Calculated properties

Formula, Symmetry, Method, Result, measured
LiCuSe, P4/nmm, DFT-r2SCAN, density 4.99 g/cm³; energy above competing phases 80 meV/atom; cohesive energy 3.38 eV/atom, -
sodium hexafluoroantimonate(V), P312, DFT-PBEsol, volume 15.3 Å³/atom, NaSbF6 (Fm-3m): volume = 17.13 Å³/atom (diffraction)